- Ca6As2Cl3Br3 (space group P4mm): DFT (PBEsol) volume 28 Å^3/atom
- Ba2HfSe6Zr (space group P-3m1): DFT (PBEsol) volume 27 Å^3/atom
- ScGe2SbSe5 (space group P3m1): rev-vdW-DF2 volume 24 Å^3/atom
- N4SiZr2 (space group Imma): PET-OMat-S (machine-learned potential) volume 12 Å^3/atom
- O6Pb2TaY (space group P4/mmm), under an applied pressure of 12 GPa: DFT (PBE) volume 14 Å^3/atom
- wurtzite GeSi (space group P63mc), under uniaxial strain of -0.75% in the [1-100] direction: PW91 volume 22 Å^3/atom
- C (space group Fd-3m): BLYP volume 6 Å^3/atom; vs measured: volume 5.67 Å³/atom (313 K, diffraction)
- Al2B2N3P (space group P-6m2): rev-vdW-DF2 volume 13 Å^3/atom